Computed values

1. monoclinic CuInSeS in Cc: HSE06 magnetization M 0.0 μB/atom
2. gamma-Y2Si2O7 in P21/c: HSE06, with r2SCAN's spin-orbit correction calculated photodiode band gap 6.73 eV
3. orthorhombic CuPS in Pnma: r2SCAN+rVV10 shear elastic modulus 44 GPa, E-modulus 114 GPa
4. monoclinic GdI4 in C2/m: r2SCAN mean atomic volume 62 Å^3/atom
5. rhombohedral InSnTe in R-3m: Boltzmann equation in r2SCAN+rVV10 wave-like tunneling fraction of the lattice thermal conductivity at 300 K from the Boltzmann transport equation with r2SCAN 0.78 %, average phonon broadening relative to mode frequency at 300 K from the BTE with the r2SCAN functional 1.24 %
6. cubic Li2NiGa in F-43m, compare: mixture: PBEsol volume calculated with the PBEsol functional 12.19 Å^3/atom, PBEsol formation enthalpy ΔHf at 0 K -0.279 eV per atom
7. orthorhombic Cu3AsSe4 in Pmn2_1: HSE06 calculated band gap 0.1 eV [experiment: Cu3AsSe4 (I-42m): band gap = 0.88 eV (298 K)]
8. pekovite (SrSi2B2O8): r2SCAN heat of formation -3.0 eV per atom
9. tetragonal Cs2V5O13 in I4mm: HSE06 calculated smallest direct gap 2.48 eV
10. wurtzite HgSe: r2SCAN+rVV10 shear elastic modulus 12 GPa, E-modulus 34 GPa [experiment: HgSe (F-43m): shear modulus = 14.8 GPa (isotropic average of measured elastic constants)]
11. trigonal Pt5Ag7 in P-3m1: r2SCAN+D4, from the optical spectrum free-carrier plasma energy 6.73 eV
12. orthorhombic Sc2TiO5 in Cmc2_1, temperature: 300, mass of: Ti, mass: 16.0: Boltzmann equation in the hybrid HSE06, with Ti's mass set to 16 κC/(κP + κC) at T = 300 K (phonon BTE, HSE06, mass substitution on one element) 6.09 %, HSE06-BTE ratio of four-phonon to total scattering for heat-conducting modes at T = 300 K, with the mass of one atomic species altered 8.8 %, κL-weighted median phonon MFP at 300 K (HSE06 BTE, one element's atomic mass modified) 47.2 nm, a-axis phonon thermal conductivity κph at T = 300 K from HSE06 Boltzmann transport with one element's mass artificially changed 10.58 W m⁻¹ K⁻¹, κL along b at 300 K (BTE, HSE06, one element's mass modified) 8.20 W m⁻¹ K⁻¹, c-axis κL at 300 K (HSE06, phonon BTE, one element's mass modified) 10.55 W m⁻¹ K⁻¹
13. monoclinic Zn3Te2Se in Cc: r2SCAN bulk modulus B0 54 GPa
14. monoclinic CaGa2O4 in P2_1, gap: G0W0: the Bethe-Salpeter equation (on r2SCAN's bands) Eb^BSE (lowest singlet exciton) 0.478 eV, first bright exciton energy above S1 0.000 meV, energy of the first non-dark singlet exciton relative to the lowest singlet 0.000 meV, total oscillator strength of the lowest bright exciton 0.63 per nm³, oscillator strength of the first bright exciton along its strongest polarization direction 1.9 per nm³, E(S1) − E(T1) 97.1 meV
15. monoclinic Ca3ZnGe3 in C2/m: r2SCAN mean atomic volume 23 Å^3/atom
16. cubic In3Se4 in P-43m: r2SCAN+rVV10 mean atomic volume 30 Å^3/atom
17. trigonal NaNiIO6(10-11) in P312, spin-restricted: r2SCAN (remark: may be polar) surface energy 0.8 J/m²
18. cubic In4BiSb3 in P-43m: r2SCAN+rVV10 (remark: only rough, in a semimetal) principal plasma energy ratio ħω_p,mid/ħω_p,max 1
19. La2Mo3O12 in C2/c: r2SCAN crystal density 4.87 g/cm^3, energy relative to competing phases -7 meV atom⁻¹, E_coh per atom 6.20 eV per atom [experiment: density = 4.77 g/cm³ (given as specific gravity)]
20. orthorhombic SrGa2S4 in Cccm: HSE06 calculated smallest direct gap 3.94 eV
21. tetragonal CaMg3GeN4 in I4_1/a: Boltzmann equation in r2SCAN wave-like tunneling fraction of the lattice thermal conductivity at 300 K from the Boltzmann transport equation with r2SCAN 20.31 %, κph anisotropy ratio (max/min, 300 K, r2SCAN-BTE) 1.09, lattice thermal conductivity along the least conductive direction at 300 K (r2SCAN) 4.29 W m⁻¹ K⁻¹, average phonon broadening relative to mode frequency at 300 K from the BTE with the r2SCAN functional 1.65 %, average lattice thermal conductivity at 300 K from the Boltzmann transport equation with r2SCAN 4.54 W m⁻¹ K⁻¹
22. infinite-layer BaCuO2: r2SCAN shear elastic modulus 63 GPa, E-modulus 160 GPa
23. triclinic CaHf15O31 in P1: HSE06 calculated band gap with SOC 4.90 eV
24. ScCr(BO3)2 in R-3: Boltzmann equation in r2SCAN wave-like tunneling fraction of the lattice thermal conductivity at 300 K from the Boltzmann transport equation with r2SCAN 1.28 %, average phonon broadening relative to mode frequency at 300 K from the BTE with the r2SCAN functional 0.70 %